## HfNbTiO6 (Imm2)
DFT (PBE) results
remark: doubtful
electronic density of states near the Fermi level (within about 0.2 eV): 0.551 states/eV per atom
degree of spin polarisation around E_F: 99.50 %

## rock-salt scandium bismuthide (Fm-3m), +1% [111] uniaxial strain
PET-MAD-S 1.6 (machine-learned potential) results
remark: without LO-TO splitting
highest Γ-point phonon frequency: 181 cm^-1

## Mo6TaTi (P4/mmm), ε = +3% along [100], all other strain components zero
DFT (PBE) results
avg. NN distance r_NN: 2.749 Å
shortest Ti–neighbor distance in the first coordination shell: 2.745 Å
maximum first-shell bond length around titanium: 2.803 Å

## NbPb2ScO6 (Pmm2), ε = +1.6% along [010], all other strain components zero
DFT (PBEsol) results
computed direct band gap: 2.360 eV
expt.: unstrained NbPb2ScO6 (alloy, Pm-3m): band gap = 3.2 eV (optical absorption edge)

## Re3VZrHf (P63mc), -1.5% (0001) biaxial strain
DFT (PBE) results
electronic density of states near the Fermi level (within about 0.4 eV): 0.796 states/eV per atom
strain energy E_s: 10.52 meV atom⁻¹
average in-plane normal stress (+ tensile, − compressive): -6.566 GPa

## ordered Ga0.25Al0.75N (P-4m2)
DFT (PBEsol) results
remark: doubtful
reciprocal of the direction-averaged inverse hole effective mass: 0.640 m0

## ZrPI, isolated sheet, under an in-plane biaxial strain of +2%
DFT (PBE) results
m_e*: 0.62 m0

## LaTiAl2O6 (I-42m), at 1.5 GPa
HSE06+D3(BJ) results
magnetization M: 0.10 μB/atom